Simulation summary

We ran r2SCAN+D3 on Mn3Sn (space group P63/mmc) and found that its Mn spin moment is 3.79 μB. Measurements on Mn3Sn (P63/mmc) find an ordered moment of 3 μB (for Mn, by neutron diffraction).